| Crystal | Symmetry | Functional | Remark | Formation energy [eV/atom] | experimental value |
|---|---|---|---|---|---|
| BaSrMgAs2 | Cmc21 | SG4 | - | -1.0 | - |
| ordered In0.2Ga0.6Al0.2As0.4Sb0.6 | No. 8 | MACE-MPA-0+D3(BJ) (machine-learned potential) | - | -0.2 | - |
| MgCdZnS3 | No. 44 | r2SCAN+D3(BJ) | doubtful: it includes the strain energy of another functional's geometry | -1.2 | - |
| TaNb2V2N5 | No. 156 | DFT (r2SCAN) | - | -1.3 | - |
| LaCaSi4 | P6/mmm | DFT (PBEsol) | - | -0.5 | - |
| TiHfV2N4 | P3m1 | hybrid DFT (HSE06) | - | -1.3 | - |
| Ta6AlGa | Pm-3 | DFT (PBEsol) | - | -0.1 | - |
| Na2YGaS4 | No. 82 | r2SCAN+D3(BJ) | doubtful: it relaxed to a cell whose proportions differ from the given one's by over 8% | -1.5 | - |
| TaRhSn | No. 216 | DFT (LDA) | - | -0.5 | - |
| ordered Hg0.5Zn0.5Se | No. 156 | vdW-DF3-opt1 | - | -0.4 | - |
| CaYGe2 | Amm2 | DFT (PBEsol) | - | -0.8 | - |
| CaTiO3 | R-3 | r2SCAN+rVV10 | - | -3.5 | CaTiO3 (Pnma): formation enthalpy -1661 kJ/mol (298 K, Kubaschewski's thermochemical tables) |
| ZrTaSe2Te2 | No. 156 | PET-OMat-S (machine-learned potential) | doubtful: it includes the strain energy of another functional's geometry | -0.8 | - |
| LaTlO3 | No. 194 | hybrid DFT (HSE06) | - | -2.1 | - |
| Ti3Mo2Ge3C8 | No. 156 | DFT (LDA) | doubtful: it includes the strain energy of another functional's geometry | 0.3 | - |
| scheelite-type LaAsO4 | - | hybrid DFT (HSE06) | - | -2.5 | LaAsO4 (P21/c): formation enthalpy -1556.9 kJ/mol (298 K) |